First-principles data

Ge2SbGaTe5 (P3m1) by rev-vdW-DF2 -> unit-cell edge length a 4.195 angstrom, lattice parameter c 16.77 angstrom, calculated density 6.335 g/cm³, mean distance to the closest neighbouring atom 2.928 angstrom
platinum nickel silicide (Pt3NiSi4) (Pmc2_1), (001) biaxial strain, ε = -0.75% by DFT (PBE) -> unit-cell edge length a 3.531 angstrom, lattice parameter b 11.80 angstrom, lattice parameter c 5.567 angstrom, calculated density 10.83 g/cm³, mean distance to the closest neighbouring atom 2.384 angstrom, d_min(Ni–first shell) 2.354 angstrom
thallium tin telluride (Tl2SnTe3) (C2/m), (001) biaxial strain, ε = -1.2% by rev-vdW-DF2 -> unit-cell edge length a 24.07 angstrom, lattice parameter b 4.311 angstrom, lattice parameter c 8.109 angstrom, calculated density 7.199 g/cm³, mean distance to the closest neighbouring atom 2.993 angstrom, d_min(Te–first shell) 2.759 angstrom; vs lab value: unstrained Tl2SnTe3 (orthorhombic, Pnma): density 7.6 g/cm³ (calculated from lattice parameters, X-ray density)
SrNiOTe (Cmcm), at 6 GPa by DFT (PBEsol) -> unit-cell edge length a 4.277 angstrom, lattice parameter b 18.34 angstrom, lattice parameter c 3.818 angstrom, calculated density 6.430 g/cm³, mean distance to the closest neighbouring atom 2.185 angstrom, d_min(Sr–first shell) 2.481 angstrom
Ruddlesden–Popper Li2SrNb2O7 (I4/mmm) by DFT (PBEsol) -> unit-cell edge length a 3.949 angstrom, lattice parameter c 18.00 angstrom, calculated density 4.726 g/cm³, mean distance to the closest neighbouring atom 2.027 angstrom, d_min(Sr–first shell) 2.733 angstrom, longest Sr bond length in the first coordination shell 2.792 angstrom; vs lab value: a = 3.958, c = 18.011 Å (diffraction)
intermetallic TaRuIrCo (Pmmm), (100) biaxial strain, ε = -1.5% by r2SCAN meta-GGA -> unit-cell edge length a 3.827 angstrom, lattice parameter b 3.746 angstrom, lattice parameter c 3.799 angstrom, calculated density 16.26 g/cm³, mean distance to the closest neighbouring atom 2.667 angstrom, d_min(Ir–first shell) 2.667 angstrom
zinc arsenide (Zn3As2) (Pn-3m) by r2SCAN meta-GGA -> unit-cell edge length a 5.856 angstrom, calculated density 5.722 g/cm³, mean distance to the closest neighbouring atom 2.536 angstrom; vs lab value: a = 5.81 Å (diffraction); Zn3As2 (α, I41cd): density 5.578 g/cm³
tantalum niobium nitride (TaNbN2) (P-6m2), -1% uniaxial deformation along [0001] by DFT (PBE) -> unit-cell edge length a 2.958 angstrom, lattice parameter c 5.719 angstrom, calculated density 11.57 g/cm³, mean distance to the closest neighbouring atom 2.226 angstrom, d_min(N–first shell) 2.225 angstrom, longest N bond length in the first coordination shell 2.229 angstrom
Nb2CN (C2/m), (001) biaxial strain, ε = -1.5% by DFT (PBE) -> unit-cell edge length a 9.818 angstrom, lattice parameter b 4.368 angstrom, lattice parameter c 6.408 angstrom, calculated density 8.106 g/cm³, mean distance to the closest neighbouring atom 2.176 angstrom, d_min(N–first shell) 2.184 angstrom
PtCoOSe (R3m), +1.5% uniaxial strain along [1-100] by DFT (PBE) -> unit-cell edge length a 3.173 angstrom, lattice parameter c 19.96 angstrom, calculated density 10.10 g/cm³, mean distance to the closest neighbouring atom 2.075 angstrom, d_min(Pt–first shell) 1.994 angstrom, longest Pt bond length in the first coordination shell 1.994 angstrom
niobium tantalum oxide (Nb3TaO8) (C222) by r2SCAN meta-GGA -> unit-cell edge length a 5.692 angstrom, lattice parameter b 8.832 angstrom, lattice parameter c 5.710 angstrom, calculated density 6.800 g/cm³, mean distance to the closest neighbouring atom 1.988 angstrom, d_min(Nb–first shell) 1.952 angstrom
hafnium nickel antimonide (HfNi2Sb) (P6_3/mmc), (11-20) biaxial strain, ε = -1.5% by DFT (PBE) -> unit-cell edge length a 4.185 angstrom, lattice parameter c 8.144 angstrom, calculated density 11.07 g/cm³, mean distance to the closest neighbouring atom 2.567 angstrom, d_min(Hf–first shell) 2.707 angstrom, longest Hf bond length in the first coordination shell 3.195 angstrom
niobium molybdenum sulfide (Nb3MoS8) (Pmm2) by rev-vdW-DF2 -> unit-cell edge length a 3.289 angstrom, lattice parameter b 12.15 angstrom, lattice parameter c 5.703 angstrom, calculated density 4.599 g/cm³, mean distance to the closest neighbouring atom 2.451 angstrom, d_min(Nb–first shell) 2.459 angstrom
barium titanium tantalum oxide (Ba2TiTaO6) (P4/mmm), (110) biaxial strain, ε = -3% by DFT (PBEsol) -> unit-cell edge length a 5.690 angstrom, lattice parameter c 3.923 angstrom, calculated density 7.848 g/cm³, mean distance to the closest neighbouring atom 2.136 angstrom, d_min(O–first shell) 1.951 angstrom, longest O bond length in the first coordination shell 2.088 angstrom
Sc2InN3 (P-3m1), +2% biaxial strain in the (0001) plane by DFT-LDA -> unit-cell edge length a 3.255 angstrom, lattice parameter c 7.610 angstrom, calculated density 5.867 g/cm³, mean distance to the closest neighbouring atom 2.249 angstrom, d_min(N–first shell) 2.230 angstrom, longest N bond length in the first coordination shell 2.309 angstrom
copper zinc zirconium sulfide (Cu2ZnZrS4) (I-42m), -0.75% uniaxial deformation along [001] by DFT (PBEsol) -> unit-cell edge length a 5.449 angstrom, lattice parameter c 10.42 angstrom, calculated density 4.423 g/cm³, mean distance to the closest neighbouring atom 2.304 angstrom, d_min(S–first shell) 2.281 angstrom, longest S bond length in the first coordination shell 2.425 angstrom